DFT results

Within optPBE-vdW, rhombohedral diarsenic triselenide (R-3m, #166) (+1.2% equibiaxial strain in (0001)) is found to have a calculated band-gap energy of 0.29 eV. Experimentally, unstrained As2Se3 (amorphous) has an optical gap of 1.8 eV (bulk glass).
Within DFT-LDA, rhombohedral Br6 Cs1 Rb1 Sn2 (R32, #155) is found to have a calculated band-gap energy of 0.60 eV.
Within GW (G0W0@HSE06), ilmenite-type zinc tin trioxide (R-3, #148) is found to have a calculated band-gap energy of 3.90 eV. Experiment gives it an optical gap of 3.7 eV (at an unstated temperature, by optical absorption).
Within r2SCAN meta-GGA, trigonal C2 Hf3 N1 (P-3m1, #164) is found to have a calculated band-gap energy of 0.00 eV.
Within MN12-L, moissanite-6H (carborundum) (pressurized to 7.5 GPa) is found to have a calculated band-gap energy of 2.54 eV. In the lab, SiC (6H, P63mc) at ambient pressure shows a band gap of 3.02 eV (indirect).
orthorhombic C1 Hf2 N1 (Pnnm, #58) was studied in WC, where its calculated band-gap energy equals 0.00 eV.
cubic Ni1 Ti2 W1 (Fm-3m, #225) (+0.5% [001] uniaxial strain) was studied in HSE06 hybrid DFT, where its calculated band-gap energy equals 0.00 eV.
Within HISS, tetragonal In2 Ti3 W1 (P4/mmm, #123) is found to have a calculated band-gap energy of 0.00 eV.
AlSCl (C2/m) was studied in HSE06+D3(BJ), where its calculated band-gap energy equals 4.93 eV.
Within HSE06 hybrid DFT, monoclinic Cu2 In5 Sr1 (C2/m, #12) is found to have a calculated band-gap energy of 0.00 eV.
cubic Mg1 Ni4 Sc1 (F-43m, #216) was studied in HSE06 hybrid DFT, where its calculated band-gap energy equals 0.00 eV.
Within DFT (PBEsol), BeZn2Te3 (P3m1) (at 1 GPa) is found to have a calculated band-gap energy of 1.81 eV.
Within DD-RSH-CAM, AgAlSiS4 (I-4) is found to have a calculated band-gap energy of 4.35 eV.
trigonal C1 N2 Ti1 V2 (P-3m1, #164) was studied in DFT (PBEsol), where its calculated band-gap energy equals 0.00 eV.
Within DFT-LDA, SiS (Cmc21) (+3% biaxial strain in the (010) plane) is found to have a calculated band-gap energy of 0.00 eV.
Within HISS+SOC, tetragonal Au1 Ca2 Mg1 (P4/mmm, #123) (at the lattice parameters of Ca<sub>2</sub>AuAg) is found to have a calculated band-gap energy of 0.00 eV.
Within AM05, trigonal dimagnesium silicate (P-3m1, #164) (ε<sub>biax</sub> = +3% in the (0001) plane, all other strains zero) is found to have a calculated band-gap energy of 4.53 eV. In experiments on unstrained Mg2SiO4 (forsterite, olivine, Pnma), the band gap is 8.8 eV (approximate).
Within HSE06 hybrid DFT, chalcopyrite zinc germanium diphosphide (+0.5% equibiaxial strain in (110)) is found to have a calculated band-gap energy of 1.95 eV. When unstrained ZnGeP2 (I-42d) is measured, the band gap is 2.0 eV (single crystal, absorption edge and electroreflectance).
Within HSE06 hybrid DFT, orthorhombic In1 La3 Mg2 (Cmmm, #65) is found to have a calculated band-gap energy of 0.00 eV.
Within HSE12s, rhombohedral Ba1 La2 Pt1 (R3m, #160) is found to have a calculated band-gap energy of 0.00 eV.
Within DFT-LDA, tetragonal Cd1 Cs1 Na1 Te2 (I-4m2, #119) is found to have a calculated band-gap energy of 1.12 eV.
hexagonal zinc telluride (P6<sub>3</sub>mc, #186) was studied in HSE06 hybrid DFT, where its calculated band-gap energy equals 2.19 eV. Measurements on ZnTe (P63mc) find a band gap of 2.3 eV (nanostructure, micro-photoluminescence of single nanowires at room temperature).
Within HSE06+D3(BJ), monoclinic Mo1 Nb2 S5 Se1 (Cm, #8) (remark: doubtful) is found to have a calculated band-gap energy of 0.21 eV.
spinel magnesium indium selenide was studied in HSE06 hybrid DFT, where its calculated band-gap energy equals 1.77 eV.
D022-Mn<sub>3</sub>Ga (+1% [001] uniaxial strain) was studied in DFT (PBEsol), where its calculated band-gap energy equals 0.00 eV. As measured, unstrained Mn3Ga (tetragonal DO22, I4/mmm) has a band gap of 0 eV (a metal, no gap).
Within HSE06 hybrid DFT, rhombohedral Ag1 Cu1 Sr1 Zn1 (R3m, #160) is found to have a calculated band-gap energy of 0.00 eV.
Within B3LYP, tetragonal Ge1 Hg1 Rb2 Se4 (I-4, #82) is found to have a calculated band-gap energy of 2.18 eV.
Within TASK, trigonal Se1 Sn2 Te5 Zn4 (P3m1, #156) is found to have a calculated band-gap energy of 0.00 eV.
Within HSE06 hybrid DFT, rhombohedral Cd3 Mg2 Se1 Te4 (R3m, #160) is found to have a calculated band-gap energy of 1.49 eV.
monoclinic N1 Sb1 Te1 (P2<sub>1</sub>/c, #14) was studied in HSE06+D3(BJ), where its calculated band-gap energy equals 1.10 eV.
Within DFT (PBEsol), CoPS (P213) is found to have a calculated band-gap energy of 1.12 eV. When CoPS (pyrite-type derivative, tetragonal) is measured, the band gap is 0.4 eV (298 K).
Within evGW0@PBEsol, cubic Bi1 Br6 Cs2 Li1 (Fm-3m, #225) is found to have a calculated band-gap energy of 4.60 eV.